First-principles data

| compound | symmetry | system | experiment | method | remark | result |
|---|---|---|---|---|---|---|
| monoclinic CrCeN2 | P21/c | - | - | DFT (r2SCAN) | - | magnetic moment 0.00 Bohr magnetons per atom |
| cubic Ni2LiO4 | P4332 | - | - | r2SCAN+U | - | formation enthalpy -1.23 eV atom⁻¹ |
| tetragonal Al2CuAgS4 | I-42m | - | - | hybrid DFT (HSE06) | - | calculated minimum direct band gap 2.60 eV; ρ 3.68 g/cc; energy relative to competing phases 38 meV atom⁻¹ |
| monoclinic GaCo4Fe | C2/m | - | - | DFT (r2SCAN) | - | magnetic moment 1.64 Bohr magnetons per atom |
| hexagonal Ba3As2P | P-62m | - | - | diffusion Monte Carlo on cohesion (with LDA's fixed nodes) | - | E_coh (DMC) 3.71 eV atom⁻¹ |
| monoclinic NbFeO4 | C2/m | - | - | r2SCAN+U | - | shear elastic modulus 61 GPa; Young's modulus (Y) 165 GPa |
| Ir2Si | Pnma | - | - | DFT (r2SCAN) | - | formation enthalpy -0.49 eV atom⁻¹ |
| half-Heusler GaLiSi | - | - | - | DFT (r2SCAN) | - | bulk elastic modulus 66 GPa |
| monoclinic CrMnF5 | C2/c | transition: Curie | CrMnF5 (phase not stated): Curie-Weiss temperature -16 K (magnetic susceptibility) | r2SCAN+U fit to orders | - | paramagnetic Curie temperature θ_p by total-energy mapping of magnetic orders 17 K |
| orthorhombic Cd5Au2Ba | Immm | - | - | DFT (r2SCAN) | - | shear elastic modulus 18 GPa; Young's modulus (Y) 48 GPa |
| rhombohedral ThB2C | R-3m | - | - | DFT (r2SCAN) | - | ρ 8.89 g/cc; energy relative to competing phases -7 meV atom⁻¹; atomisation energy per atom 7.06 eV atom⁻¹; electronic density of states at the Fermi level N(E_F) 0.17 per eV per atom |
| tetragonal HfSrO3 | I4/mcm | - | HfSrO3 (Pnma): formation enthalpy -1784 kJ/mol (298 K, Kubaschewski's thermochemical tables) | the RPA on formation and cohesion (on r2SCAN's orbitals) | - | atomisation energy per atom within the random phase approximation (RPA) 6.71 eV atom⁻¹; RPA energy of formation ΔE_f -3.66 eV atom⁻¹ |
| β-ZnP2 | P21/c | (110) surface | - | DFT (r2SCAN) | - | E_surf 0.62 J/m² |
| tetragonal CrTa2B2 | P4/mbm | - | - | DFT-PBEsol | - | bulk elastic modulus 298 GPa |
| hexagonal PtLa2Si3 | P6/mmm | (10-11) surface | - | DFT (r2SCAN) | - | E_surf 1.37 J/m² |
| orthorhombic RhMn2 | Cmcm | - | - | DFT (r2SCAN) | - | mean atomic volume 13.9 Å3/atom |
| SnGe7 | P-43m | - | - | DFT (r2SCAN) | - | formation enthalpy 0.03 eV atom⁻¹ |
| NbNiGe | Pnma | - | - | DFT (r2SCAN) | - | magnetic moment 0.00 Bohr magnetons per atom |
| trigonal SnLi2Cl6 | P-31m | - | - | r2SCAN+rVV10 | - | shear elastic modulus 20 GPa; Young's modulus (Y) 49 GPa |
| trigonal Al2CaGe2O8 | P-3 | - | - | DFT (r2SCAN) | - | shear elastic modulus 42 GPa; Young's modulus (Y) 111 GPa |
| breithauptite (NiSb) | P63/mmc | element: Sb | - | DFT (r2SCAN) | - | difference between the highest and lowest ¹²¹Sb site isomer shifts 0.00 mm/s; ¹²¹Sb quadrupole coupling constant 3.88 mm/s |
| reidite (ZrSiO4) | I41/a | - | ZrSiO4 (zircon, I41/amd): formation enthalpy -486 kcal/mol (298 K) | DFT (r2SCAN) | - | formation enthalpy -3.35 eV atom⁻¹ |
| Zr8N5 | P-4m2 | - | - | DFT (r2SCAN) | - | ρ 6.82 g/cc; energy relative to competing phases 31 meV atom⁻¹; atomisation energy per atom 6.87 eV atom⁻¹; electronic density of states at the Fermi level N(E_F) 0.44 per eV per atom |
| triclinic V5Mg8O16 | P1 | - | - | DFT (r2SCAN) | - | mean atomic volume 10.1 Å3/atom |
| YGa3N4 | Cm | - | - | hybrid DFT (HSE06) | - | calculated band gap 2.51 eV |
| cubic Mo2CaO4 | Fd-3m | (211) surface | - | r2SCAN+U | may be polar | E_surf 1.62 J/m² |
| orthorhombic HgAg2GeO4 | Fmm2 | - | - | DFT (r2SCAN) | - | ρ 7.50 g/cc; energy relative to competing phases 70 meV atom⁻¹; electronic density of states at the Fermi level N(E_F) 0.05 per eV per atom |
| tetragonal Co2MgK3F9 | P4/mmm | u: 6.0, double counting: following, bands: pbesol, kelvin: 600 | - | PBEsol+DMFT at 600 K with U = 6 eV, paramagnetic | - | largest persistent on-site moment along one axis in the paramagnetic DMFT solution 2.91 Bohr magnetons; maximum instantaneous local moment along a single axis (DMFT) 2.93 Bohr magnetons |
| C3N3Cl3 | C2/c | - | - | r2SCAN+D4 | - | formation enthalpy -0.03 eV atom⁻¹ |
| orthorhombic NaBH4 | - | - | - | DFT (r2SCAN) | - | energy cost of H2 loss 0.95 eV per molecule; first-step weight loss due to H2 release 5.77 % |
| Sr3Ga2O6 | R-3 | - | - | r2SCAN0 | - | mean atomic volume 16.0 Å3/atom |
| orthorhombic FeBiO3 | - | - | - | r2SCAN+U | - | stabilisation energy of the lowest-energy order found (collinear or non-collinear) with respect to the candidate's own magnetic order 0.0 meV per magnetic atom; non-collinear energy gain ΔE at fixed cell and atomic positions 0.0 meV per magnetic atom; energy gain of noncollinear order over the lowest collinear state 0.0 meV per magnetic atom; energy lowering from the most stable planar or collinear to a non-coplanar spin structure 0.0 meV per magnetic atom; stabilisation of the most favourable collinear or non-collinear magnetic structure with respect to FM 197 meV per magnetic atom; magnetization allowing for noncollinear spins 0.00 T |